Computed values

ordered Sn0.25Si0.375Ge0.375 (Pm), (1,1) superlattice by rSCAN (remark: doubtful: it includes the strain energy of another functional's geometry) → enthalpy of formation 0.10 eV atom⁻¹
Co2FeMn (Immm) by PET-OMat-S (machine-learned potential) → enthalpy of formation 0.04 eV atom⁻¹
Cd3STeSe (Pmm2), (1,1) superlattice by RPBE → directionally averaged hole effective mass (harmonic mean) 0.231 m₀
BiMgLi (P4/nmm) by r2SCAN+rVV10 → mean density of states in a window of roughly ±0.4 eV centred on EF 0.155 states/eV per atom
MoS2, two-dimensional (2D) nanosheet, bilayer, 0° twist, S atop S by PBE+D3(BJ) → ionization potential (IP) 5.70 eV
PtSSe, two-dimensional (2D) nanosheet, bilayer, 0° twist, Se atop Se by PBE+D3(BJ) (remark: doubtful) → electron affinity χ 5.32 eV
2H-MnBaO3 (P63/mmc) by hybrid DFT (HSE06) (remark: not the ground state) → net magnetic moment μ 0.60 Bohr magnetons per atom
InGaPBi (P3m1) by PET-MAD-S 1.6 (machine-learned potential) → Hill-averaged shear modulus GH 17.13 GPa, aggregate Young's modulus Y (VRH) 45.60 GPa, elastic constant C11 59.89 GPa, elastic constant C12 32.64 GPa, elastic constant C13 33.54 GPa, elastic constant C33 93.20 GPa
AlBP2 (P3m1) by DFT (PBEsol) → density 2.623 g/cm^3, mean nearest-neighbor separation 2.080 Å, a-axis length 3.488 Å, unit cell dimension c 5.992 Å, average nearest-neighbor distance around Al (CN = 4) 2.290 Å
Ni2Ru2GeSi3 (Pm) by revPBE (remark: doubtful: it includes the strain energy of another functional's geometry) → enthalpy of formation -0.47 eV atom⁻¹
Sn2Cs2IBrCl4 (P4/mmm), (2,2) superlattice by RPBE → theoretical bandgap energy 0.77 eV
LaAl2SbO6 (P4/mmm), (2,2) superlattice by PBEsol+D3(BJ) → enthalpy of formation -2.81 eV atom⁻¹
RuFeSiP (Pm), (2,2) superlattice by DFT (PBEsol) → average nearest-neighbor distance around Fe (CN = 6) 2.316 Å, average nearest-neighbor distance around Ru (CN = 6) 2.408 Å
ordered ZrBr1.5Cl1.5 (P-62m) by rev-vdW-DF2 → atomic volume 28.8 Å³/atom
Cu2TlInSe2S2 (P-4), 2 + 2 superlattice by PET-OMat-S (machine-learned potential) → atomic volume 24.1 Å³/atom
Ba2F2BrCl (P21/m), (2,2) superlattice by DFT (PBEsol) → B0 46 GPa
Co2HfGe (P4/mmm) by DFT (LDA) → atomic volume 13.1 Å³/atom
SnZnCu2Se2S2 (P-4), (2,2) superlattice by PW91 → atomic volume 22.3 Å³/atom
AuTi (P-6m2), (3,3) superlattice by MACE-MPA-0 (machine-learned potential) → atomic volume 17.6 Å³/atom; vs measured: AuTi (Pm-3m): volume 17.23 Å³/atom (diffraction)
WSe2, two-dimensional (2D) nanosheet, bilayer, one layer rotated by 180°, Se at the hollow site by PBE+D3(BJ) → a-axis length 3.284 Å, mean nearest-neighbor separation 2.535 Å, height difference Δz between the highest and lowest atoms 9.867 Å, vertical separation of the two layer centers 6.497 Å
InSe, two-dimensional (2D) nanosheet, bilayer, 180° twist, Se on top of Se by PBE+D3(BJ) → electron affinity χ 4.53 eV
TiZrSi2N4O2 (P1), (1,1) superlattice by DFT (PBE) → directionally averaged hole effective mass (harmonic mean) 1.959 m₀
CdZnC2O6 (R32), (2,2) superlattice by DFT (PBEsol) → density 4.774 g/cm^3, mean nearest-neighbor separation 1.470 Å, a-axis length 4.790 Å, unit cell dimension c 31.27 Å, average nearest-neighbor distance around Cd (CN = 6) 2.289 Å, average nearest-neighbor distance around Zn (CN = 6) 2.113 Å
GaAlSc4N6 (P4/mmm), (1,1) superlattice by SCAN (remark: doubtful: it includes the strain energy of another functional's geometry) → enthalpy of formation -1.66 eV atom⁻¹
RuMo2TiC2 (Imm2) by DFT (PBEsol) → mean density of states in a window of roughly ±0.4 eV centred on EF 0.547 states/eV per atom
SnSe2, sheet, two layers, parallel, Se over Se by PBE+D3(BJ) → electron affinity χ 5.22 eV
HfO2 (Pca21) by DFT (PBEsol) → theoretical bandgap energy 4.33 eV; vs measured: HfO2 (phase not stated): band gap 5.8 eV (approximate value)
PdBr2 (C2/c) by rev-vdW-DF2 → enthalpy of formation -0.49 eV atom⁻¹; vs measured: PdBr2 (P21/c): formation enthalpy -104.2 kJ/mol (298 K)
PbAl2BaSi (P3m1) by PBE+D3(BJ) (remark: doubtful: it includes the strain energy of another functional's geometry) → enthalpy of formation -0.14 eV atom⁻¹
GaSe, two-dimensional (2D) nanosheet by DFT (LDA) → electron affinity χ 3.92 eV
Sc2SeTe2, two-dimensional (2D) nanosheet, parallel bilayer, Te-on-Sc stacking by PBE+D3(BJ) (remark: doubtful) → ionization potential (IP) 5.29 eV
GaInYScN4 (R-3m), (2,2) superlattice by DFT (PBEsol) → me* 0.40 m₀